With PET-OMAD-S (machine-learned potential), we obtain for B11 TiAg [P4/nmm, #129] (remark: without LO-TO splitting) a highest-frequency Γ mode without LO–TO splitting of 290 cm^-1.
Calculations on Al₄SbAs₃ [P4̄3m, #215] with GFN1-xTB (tight binding) (remark: without LO-TO splitting) yield a highest-frequency Γ mode without LO–TO splitting of 363 cm^-1.
Calculations on AgCuAl2 [P-6m2] with PET-OMat-S (machine-learned potential) (remark: without LO-TO splitting) yield a highest-frequency Γ mode without LO–TO splitting of 280 cm^-1.
With DFT (PBEsol), we obtain for tetragonal lithium indate (+3.6% biaxial strain in the (001) plane, other dimensions held) (remark: without LO-TO splitting) a highest-frequency Γ mode without LO–TO splitting of 488 cm^-1.
Calculations on SrAl2ZrO6 [R32] with SevenNet-0+D3(BJ) (machine-learned potential) (remark: without LO-TO splitting) yield a highest-frequency Γ mode without LO–TO splitting of 804 cm^-1.
Calculations on α-zirconium (+1% uniaxial strain along [0001]) with DFT (PBEsol) (remark: without LO-TO splitting) yield a highest-frequency Γ mode without LO–TO splitting of 159 cm^-1.
Calculations on Na₂TaNbO₆ [R3̄, #148] with MACE-MPA-0+D3(BJ) (machine-learned potential) (remark: without LO-TO splitting) yield a highest-frequency Γ mode without LO–TO splitting of 927 cm^-1.
Calculations on BAl2Sb3 [I-4m2] with SevenNet-l3i5 (machine-learned potential) (remark: without LO-TO splitting) yield a highest-frequency Γ mode without LO–TO splitting of 425 cm^-1.
With DFT (PBEsol), we obtain for NbP [I41md] (+0.75% biaxial strain in the (100) plane) (remark: without LO-TO splitting) a highest-frequency Γ mode without LO–TO splitting of 387 cm^-1. In the lab, unstrained NbP (non-centrosymmetric body-centred tetragonal (NbAs type), I41md) shows a highest zone-centre phonon of 389.2 cm⁻¹ (single crystal, 300 K, polarized micro-Raman).
Calculations on CdSnO₂ [P4mm, #99] with CHGNet 0.3.0+D3(BJ) (machine-learned potential) (remark: without LO-TO splitting) yield a highest-frequency Γ mode without LO–TO splitting of 343 cm^-1.
With DFT (PBE), we obtain for CdTe (cadmium(II) telluride) (-0.5% biaxial strain in the (110) plane) (remark: without LO-TO splitting) a highest-frequency Γ mode without LO–TO splitting of 138 cm^-1. When unstrained CdTe (F-43m) is measured, the highest zone-centre phonon is 141 cm⁻¹ (Raman scattering).
Calculations on tetragonal strontium hafnium oxide [I4/mcm, #140] with DFT (PBE) (remark: without LO-TO splitting) yield a highest-frequency Γ mode without LO–TO splitting of 803 cm^-1.
Calculations on rutile tin(IV) oxide [P4₂/mnm, #136] (+0.5% biaxial strain in the (001) plane) with DFT-LDA (remark: without LO-TO splitting) yield a highest-frequency Γ mode without LO–TO splitting of 736 cm^-1. Experiment gives unstrained SnO2 (rutile, P42/mnm) a highest zone-centre phonon of 779.5 cm⁻¹ (powder, 80 K, Raman spectroscopy).
Calculations on ScGaN₂ [R3̄m, #166] (on the lattice of ScInN2) with DFT (PBE) (remark: without LO-TO splitting) yield a highest-frequency Γ mode without LO–TO splitting of 510 cm^-1.
With MACE-MPA-0 (machine-learned potential), we obtain for BaSrHfTiO₆ [P4₂/mmc, #131] (remark: without LO-TO splitting) a highest-frequency Γ mode without LO–TO splitting of 822 cm^-1.
With PET-OMat-S (machine-learned potential), we obtain for Ta2VSi6 [C222] (remark: without LO-TO splitting) a highest-frequency Γ mode without LO–TO splitting of 420 cm^-1.